When TaB2 (space group #166) is calculated with DFT (PBEsol), the electronic density of states near the Fermi level (within about 0.2 eV) is 0.398 states/eV per atom, the ⟨v_F⟩ is 5.790 10⁵ m/s, the Hill shear modulus is 181.0 GPa, the VRH Young's modulus is 442.9 GPa, the elastic constant C11 is 438.6 GPa and the elastic constant C12 is 169.0 GPa. When TaB2 (P6/mmm) is measured, the shear modulus is 228 GPa (powder) and the Young's modulus is 551 GPa.
When CoNi3 (space group #166) is calculated with DFT-LDA, the electronic density of states near the Fermi level (within about 0.2 eV) is 1.307 states/eV per atom, the ⟨v_F⟩ is 2.766 10⁵ m/s, the spin polarization around the Fermi energy is -72.98 % and the largest single-site spin moment (m_max) is 1.599 μB. Experimentally, CoNi3 (Fm-3m) has an ordered moment of 1.9 μB (for Co, neutron diffraction).
When Er3InO (space group #221) is calculated with HISS, the electronic density of states near the Fermi level (within about 0.2 eV) is 0.592 states/eV per atom, the spin polarization around the Fermi energy is 24.03 % and the largest single-site spin moment (m_max) is 3.043 μB.
When Nb2W3Ta4 (space group #164) (at the lattice parameters of Nb2W3Mo4) is calculated with AM05, the electronic density of states near the Fermi level (within about 0.2 eV) is 0.882 states/eV per atom.